Computed values

- perovskite YRuO₃: HSE06 highest spin moment of any atom 0.818 Bohr magnetons; vs measured: ordered moment = 0.33 μB (for Ru, 1.7 K, neutron powder diffraction)
- intermetallic HfFeMg₄ (No. 216): HSE06 (remark: not the ground state) highest spin moment of any atom 3.380 Bohr magnetons